crystal, space group, case, functional, remark, result, experimental value
SnTiSe₄, C2/m, -, DFT (LDA), -, mean density of states in a window of roughly ±0.2 eV centred on EF 0.367 states/eV per atom, -
ZrTi₂NiSi₄, Pm, -1.2% isotropic strain within the (001) plane, DFT (LDA), -, mean density of states in a window of roughly ±0.2 eV centred on EF 0.573 states/eV per atom; energy difference ΔE with respect to the unstrained lattice 2.658 meV per atom; direction-averaged in-plane stress σip (positive for tension) -2.334 GPa, -
Rh3Ir5, I-4m2, on the lattice of Rh3Pt5, DFT-PBEsol, -, mean density of states in a window of roughly ±0.2 eV centred on EF 1.111 states/eV per atom, -
CuSnBi, R-3m, at 6 GPa, HLE17, doubtful, mean density of states in a window of roughly ±0.2 eV centred on EF 0.363 states/eV per atom, -
ZrTaAu₈, P4/m, -, MGGAC, -, mean density of states in a window of roughly ±0.2 eV centred on EF 0.578 states/eV per atom, -
Mn3Ge, Pm-3m, -, PBEsol+SOC, -, mean density of states in a window of roughly ±0.2 eV centred on EF 1.122 states/eV per atom; highest spin moment of any atom 1.671 μB; max. abs. orbital moment on a single atom 0.019 μB, "Mn3Ge (P63/mmc): ordered moment 2.5 μB (for Mn, roughly, at 100 K, by neutron diffraction, on a powder)"
Ni3Se2, Cmcm, -, DFT (r2SCAN), -, mean density of states in a window of roughly ±0.2 eV centred on EF 0.763 states/eV per atom, -
CrTiNbN3, P3m1, +2.25% biaxial strain in the (10-10) plane, DFT (r2SCAN), -, mean density of states in a window of roughly ±0.2 eV centred on EF 0.348 states/eV per atom; near-EF spin polarization -12.93 %; highest spin moment of any atom 2.647 μB, -
CrRh3, Pm-3m, +2.4% uniaxial strain along [111], MN15-L, doubtful, mean density of states in a window of roughly ±0.2 eV centred on EF 1.075 states/eV per atom; mean magnitude of the group velocity on the Fermi surface 4.511 10⁵ m/s; near-EF spin polarization 23.86 %; highest spin moment of any atom 3.537 μB, -
LaPtSn2Si, I4mm, on the lattice of LaPtGe2Si, OFR2, -, mean density of states in a window of roughly ±0.2 eV centred on EF 0.276 states/eV per atom, -
Ir₈Ag, I4/mmm, -, DFT (r2SCAN), -, mean density of states in a window of roughly ±0.2 eV centred on EF 1.063 states/eV per atom, -
α-molybdenum diboride, P6/mmm, +1.5% isotropic strain within the (112̄0) plane, DFT-PBEsol, -, mean density of states in a window of roughly ±0.2 eV centred on EF 0.496 states/eV per atom; mean magnitude of the group velocity on the Fermi surface 6.406 10⁵ m/s; energy difference ΔE with respect to the unstrained lattice 7.619 meV per atom; direction-averaged in-plane stress σip (positive for tension) 9.211 GPa, -